Computed values

* fluorite calcium difluoride, uniaxial strain ∥ [110]: -1.5%: PBE0@PBE calculated smallest direct gap 10.51 eV; vs measured: unstrained CaF2 (Fm-3m): smallest direct gap = 12.1 eV (far-UV reflectance)
* NiSe [R3m]: r2SCAN density of states within about 0.2 eV of the Fermi level 0.511 states/eV per atom
* Cr4MnFeB4 [P4/m]: PBEsol lattice constant a 5.449 Å, lattice constant c 2.879 Å, density 7.033 g/cm³, mean distance to the nearest neighbour 2.021 Å, shortest distance from B to its first shell of neighbours 1.803 Å, longest distance from B to its first shell of neighbours 1.803 Å
* Sb2TaVO8 [P-1]: PBE+U lattice constant a 5.327 Å, lattice constant b 7.474 Å, lattice constant c 8.973 Å
* Si7C4Ge3 [Imm2]: PBEsol longest distance from Ge to its first shell of neighbours 2.343 Å
* PtIrMo4Nb2 [Pm]: r2SCAN density of states within about 0.2 eV of the Fermi level 1.016 states/eV per atom
* PbSi5C6 [P3m1]: HSE06 calculated band gap 0.81 eV
* NiCo2Fe [P4/mmm], under uniaxial strain of +2% in the [100] direction, other dimensions fixed: LDA spin polarisation near the Fermi level -35.18 %, largest spin moment on one atom 2.437 μB, energy relative to the unstrained cell 4.106 meV/atom, uniaxial stress, positive in tension 6.324 GPa
* Mo2NbCN2 [P3m1], +1.5% [0001]/[11-20] shear strain: PBE mean distance to the nearest neighbour 2.173 Å, shortest distance from Mo to its first shell of neighbours 2.153 Å, longest distance from Mo to its first shell of neighbours 2.227 Å
* Hf5TaC4 [P-3m1]: MACE-MPA-0 (machine-learned potential) energy of formation -0.70 eV/atom
* anatase HfO2 [I41/amd]: HSE06 calculated band gap 6.06 eV; vs measured: HfO2 (phase not stated): band gap = 5.9 eV
* pyrochlore cadmium pyroantimonate, uniaxial strain ∥ [001]: +1%: PET-OMAD-S (machine-learned potential) volume 12.6 Å³/atom
* GaAlPSb [Pm]: PBE (remark: doubtful: it includes the strain energy of another functional's geometry) energy of formation -0.30 eV/atom
* SiGeO4 [Cmmm]: PBE calculated band gap 3.09 eV
* TiSeTe, two-dimensional crystal: HSE06 calculated smallest direct gap 1.337 eV
* stannite-type ZnCu2GeTe4: LDA energy of formation -0.15 eV/atom
* L12 Ir3Nb: PBE volume 15.1 Å³/atom; vs measured: volume = 14.75 Å³/atom (diffraction)
* Al2PAs [R3m], +2.4% biaxial strain in the (0001) plane: GW (G0W0@PBE) calculated band gap 2.00 eV
* Co3Ca5Ge4O16 [P-1]: r2SCAN net moment 0.32 μB/atom
* Cu2LiF5 [Cmcm], uniaxial strain ∥ [001]: +2.4%: PBEsol density of states within about 0.4 eV of the Fermi level 0.400 states/eV per atom, spin polarisation near the Fermi level -81.03 %, largest spin moment on one atom 0.718 μB, energy relative to the unstrained cell 1.802 meV/atom, uniaxial stress, positive in tension 1.977 GPa
* Ge3Si5 [P3m1], -0.5% equibiaxial strain in (0001): GFN1-xTB (tight binding) energy relative to the unstrained cell 0.618 meV/atom, mean in-plane stress, positive in tension -0.868 GPa
* CrHfSb2 [P-3m1]: PBEsol (remark: not the ground state) net moment 0.68 μB/atom
* VLi2O3 [Cc]: r2SCAN largest spin moment on one atom 0.864 μB
* Al2Ga2InSb5 [R3m], under biaxial strain of +2% in the (0001) plane, other dimensions fixed: PET-MAD-S 1.6 (machine-learned potential) energy relative to the unstrained cell 8.523 meV/atom, mean in-plane stress, positive in tension 2.161 GPa
* RhNb [Pmma], +3% [010]/[100] shear strain: r2SCAN density of states within about 0.2 eV of the Fermi level 0.944 states/eV per atom, mean Fermi velocity 4.176 10⁵ m/s, energy relative to the unstrained cell 2.422 meV/atom, shear stress 1.676 GPa
* AlGa2In2Sb5 [Imm2], -1.5% equibiaxial strain in (001): SevenNet-l3i5 (machine-learned potential) volume 32.0 Å³/atom
* Au2InAlSb4 [P222]: WC density of states within about 0.2 eV of the Fermi level 0.505 states/eV per atom
* zinc-blende InP [F-43m], -1.5% uniaxial strain along [110]: GFN1-xTB (tight binding) energy relative to the unstrained cell 1.354 meV/atom, uniaxial stress, positive in tension -1.096 GPa
* Al3B4N7 [Cm]: r²SCAN+rVV10 hole mass (harmonic mean over directions) 1.297 m_e
* Ge3Si3N8 [R3]: PBE shear modulus (Hill average) 122.1 GPa, Young's modulus (Hill average) 308.7 GPa, elastic constant C11 410.6 GPa, elastic constant C12 133.5 GPa, elastic constant C13 104.9 GPa
* Ga3AlP4 [R3m]: PBEsol energy of formation -0.45 eV/atom
* Re2TaS5Se, two-dimensional crystal, uniaxial strain of -1.2% in the sheet plane, transverse to the shortest primitive vector: PBE transverse strain in the plane 0.497 %